compound; symmetry; system; theory; remark; result; measured
PbCdSe2; P3m1; -; B1WC; -; computed minimum direct band gap 1.880 eV; -
C6F15P; R-3; -; r2SCAN meta-GGA; -; computed minimum direct band gap 5.335 eV; -
C26H26S2; P-1; at 3 GPa; DFT-LDA; -; computed minimum direct band gap 2.113 eV; -
trigonal ZnHfF6; P-31c, #163; -; r2SCAN meta-GGA; -; computed minimum direct band gap 6.976 eV; -
tetragonal MgNa2SnTe4; I-4, #82; -; HSE06 hybrid DFT; doubtful: it relaxed to a cell whose proportions differ from the given one's by over 8%; "computed minimum direct band gap 2.279 eV; orientationally averaged effective hole mass (harmonic average) 0.522 m_e; G_VRH 6.05 GPa; Young's modulus (Voigt–Reuss–Hill average) 16.51 GPa; stiffness matrix element C11 34.14 GPa; stiffness matrix element C12 18.25 GPa"; -
cubic KTaN2; Fd-3m, #227; -; DD-r2SCANH; -; computed minimum direct band gap 2.856 eV; KTaN2 (Pbca): band gap = 2.5 eV (powder, diffuse reflectance)
In2PbCl2Br2; C2/m; -2.4% biaxial strain in the (001) plane; optB88-vdW; -; computed minimum direct band gap 1.897 eV; -
CdI2-type SiS2; P-3m1; +2.25% shear strain between [0001] and [1-100]; r2SCAN meta-GGA; -; computed minimum direct band gap 2.342 eV; -
monoclinic Pb2Cd3SeTe4; Cm, #8; -; GLLB-SC; -; computed minimum direct band gap 2.310 eV; -
rhombohedral GaBPAs; R3m, #160; -; DFT (PBEsol); -; computed minimum direct band gap 1.186 eV; -
triclinic C4H6Cl10Si4; P-1, #2; -; HSEsol; -; computed minimum direct band gap 6.411 eV; -
tetragonal Sr2Cu2ZnO2S2; I4/mmm, #139; -; HSE06 hybrid DFT; -; computed minimum direct band gap 2.373 eV; -
rhombohedral K3Ag3SbAs; R3m, #160; -; GW (G₀W₀@HSE06); -; "computed minimum direct band gap 2.061 eV; median optical transition energy 3.875 eV"; -
MoSiGe; P3212; -1.5% biaxial strain in the (11-20) plane; HSE06 hybrid DFT; -; computed minimum direct band gap 0.904 eV; -
monoclinic KYSiSe2S2; P2_1, #4; -; mBJ; -; computed minimum direct band gap 3.248 eV; -
monoclinic Cs4ZnCdSb2H2; Pm, #6; +1% uniaxial strain along [001], other dimensions held; PBEsol0; -; computed minimum direct band gap 2.518 eV; -
BaGe3O4; P-62c; +0.8% biaxial strain in the (10-10) plane; B3LYP; -; computed minimum direct band gap 3.691 eV; -
monoclinic In4SiO8; C2/m, #12; -; HSE06 hybrid DFT; -; computed minimum direct band gap 2.970 eV; -
monoclinic C6H8Cl2N2Pd; P2/c, #13; +2% biaxial strain in the (010) plane, other dimensions held; B3LYP; -; computed minimum direct band gap 3.444 eV; -
orthorhombic Zn2SnGeN4; Pmn2_1, #31; +1.5% biaxial strain in the (010) plane; DD-r2SCANH; -; computed minimum direct band gap 1.836 eV; -
monoclinic Mg2TaN3; C2/c, #15; -0.75% uniaxial strain along [010]; DFT (PBEsol); -; computed minimum direct band gap 2.311 eV; -
trigonal Na2ThSb2; P-3m1, #164; +1.5% shear strain between [1-100] and [11-20]; HISS; doubtful: the k-points may have missed a band edge, or a crossing of bands; computed minimum direct band gap 1.730 eV; -
hexagonal lutetium(III) iodide; P6_3/m, #176; +5.4% shear strain between [0001] and [11-20]; HSE06+D3; -; "computed minimum direct band gap 3.368 eV; orientationally averaged effective hole mass (harmonic average) 0.473 m_e; ΔE vs. the undeformed cell 1.621 meV per atom; shear component of the stress tensor 0.202 GPa"; unstrained LuI3 (R-3): band gap = 4.2 eV
cubic Li3BiO4; I-43m, #217; on the lattice of Li3NbO4; DD-RSH-CAM; -; "computed minimum direct band gap 4.555 eV; median optical transition energy 11.14 eV"; -
tetragonal CsBe4As3; P4/mmm, #123; -; mBEEF; -; computed minimum direct band gap 1.027 eV; -
trigonal SnSc4Te7; P-3m1, #164; -; TPSSh; -; computed minimum direct band gap 1.264 eV; -
tetragonal CuInSnTe4; I-4, #82; -; DFT-LDA; -; computed minimum direct band gap 0.332 eV; -
trigonal MgAgCl3; P-31m, #162; -; r2SCAN+D4; -; computed minimum direct band gap 3.726 eV; -
Mg2Ti2Ir2InAl; P-4m2; -0.5% biaxial strain in the (001) plane; HSEsol; -; "computed minimum direct band gap 1.513 eV; median optical transition energy 3.216 eV"; -
tetragonal CBrN; P4/nmm, #129; -; DD-PBE0; -; computed minimum direct band gap 8.953 eV; -
YTeF; P4/nmm; -; HSE06 hybrid DFT; -; computed minimum direct band gap 1.047 eV; -
orthorhombic Cs2Na2HfS4; C222, #21; -; GW (G₀W₀@HSE06); -; computed minimum direct band gap 5.188 eV; -